Calculated properties

AgCuS (Pnma), +1% uniaxial strain along [010] | WC (remark: doubtful) | CBM effective mass: 0.46 m0
cubic BaCd3Te4 (Pm-3m) | DFT (PBE) | lowest zone-centre optic mode frequency (negative when imaginary): -47.04 cm⁻¹
SiGa (I-4m2) | DFT-LDA | crystal density: 4.956 g/cm3 | average nearest-neighbor distance: 2.572 Å | cell parameter a: 4.970 Å | lattice constant c: 2.653 Å | avg. NN distance at the Ga site (6 neighbors): 2.599 Å
tetragonal Hg6S5Se (P-4m2), at the lattice parameters of Cd6S5Se | Stillinger-Weber (force field) | elastic stiffness c44: 28.11 GPa | νH: 0.346 | longitudinal wave speed cL in a polycrystal: 3.537 km s⁻¹ | polycrystalline transverse sound velocity: 1.714 km s⁻¹ | θD from the mean sound velocity: 195.4 K
trigonal ordered Cd0.25Mg0.75O (P3m1), shear strain of +1.8% between the [0001] and [11-20] directions | PBEsol+D3 | calculated band gap: 1.09 eV
MgTa2O6 (P42/mnm), +0.8% uniaxial strain along [001] | SevenNet-0 (machine-learned potential) | atomic volume: 11.8 A^3/atom; vs experiment: unstrained MgTa2O6 (P42/mnm): volume = 11.38 Å³/atom (diffraction)
rhombohedral In2NSb (R3m) | DFT (PBE) | atomic volume: 24.8 A^3/atom
tetragonal MnO2 (P4_2nm) | r2SCAN+rVV10 | calculated band gap: 0.99 eV; vs experiment: MnO2 (β, P42/mnm): band gap = 0.26 eV